Computed values

With PBE, we obtain for SiC2O6 (C222) a calculated E_g (direct) of 6.732 eV.
With HSE06@PBE, we obtain for Sn3Si2GeSe12 (P2) (at 2.5 GPa) a calculated E_g (direct) of 1.549 eV.
Calculations on MgZnF4 (P-421m) with HSE06 yield a calculated E_g (direct) of 7.472 eV.
With HSE06, we obtain for Sc2Ge2Te5 (P-3m1) (ε_biax = +0.8% in the (10-10) plane) a calculated E_g (direct) of 1.090 eV.
Calculations on InPO4 (Pnma) with PBE0@PBE yield a calculated E_g (direct) of 5.802 eV.
Calculations on Cs2Te (P63/mmc) with HSE06@PBE yield a calculated E_g (direct) of 2.395 eV. In experiments on Cs2Te (Pnma), the band gap is 3.2 eV (p-type).
With PBEsol, we obtain for GeSi5N8 (I-4) (at 8 GPa) a calculated E_g (direct) of 3.929 eV.
Calculations on ScGe2SbS5 (P3m1) with PBE yield a calculated E_g (direct) of 0.828 eV.
With LDA, we obtain for In2AsBr (P-6m2) a calculated E_g (direct) of 0.210 eV.
With HSE06@PBE, we obtain for ZnCd2S3 (C2) (ε_biax = +1% in the (001) plane) a calculated E_g (direct) of 2.290 eV.
Calculations on Al2GaPAs2 (P3m1) (at 4.5 GPa) with revPBE yield a calculated E_g (direct) of 1.809 eV.
With B3LYP, we obtain for Al7P3As2Sb2 (R3m) (ε_biax = -1.5% in the (0001) plane) a calculated E_g (direct) of 1.956 eV.
Calculations on AlAsO4 (aluminium arsenate) (P3221) with PBE0@PBE yield a calculated E_g (direct) of 6.846 eV.
Calculations on TaLaBa2O6 (R-3) with PW91 yield a calculated E_g (direct) of 3.755 eV.
With HSE06, we obtain for RbOH (rubidium hydroxide) (P21/m) ((010) biaxial strain, ε_∥ = +1.5%, ε_⊥ = 0) a calculated E_g (direct) of 4.935 eV.
With GW (G0W0@PBE), we obtain for AlScN2 (P4/mmm) a calculated E_g (direct) of 1.808 eV.
Calculations on Pb6S5Se (Amm2) (at 1 GPa) with PBEsol yield a calculated E_g (direct) of 0.859 eV.
With r2SCAN, we obtain for cubic lead hafnium oxide (at 4 GPa, starting from the Pm-3m structure) a calculated E_g (direct) of 2.914 eV. Experiment gives PbHfO3 (perovskite, Pbam) at ambient pressure a band gap of 3.4 eV (optical measurement).
With PBE0, we obtain for MgScS2I (I-4m2) (+1.5% biaxial strain in the (001) plane, other dimensions held) a calculated E_g (direct) of 3.876 eV.
Calculations on MgZn3Te4 (I-42m) (-0.8% uniaxial strain along [110]) with HSE06@PBE yield a calculated E_g (direct) of 2.305 eV. Measurements on unstrained MgZn3Te4 (alloy, F-43m) find a band gap of 2.4 eV (UV-vis-NIR transmittance).
With AM05, we obtain for VInSr2O6 (Fm-3m) (same cell size and shape as Sr2InTaO6) a calculated E_g (direct) of 1.570 eV.
Calculations on NbNaO2S (P4/mmm) with GW (G0W0@PBEsol) yield a calculated E_g (direct) of 1.631 eV.
Calculations on Zn2Pb2S3Se (P3m1) with GLLB-SC yield a calculated E_g (direct) of 2.419 eV.
Calculations on Mg5S4Se (I-4m2) with LDA yield a calculated E_g (direct) of 2.993 eV.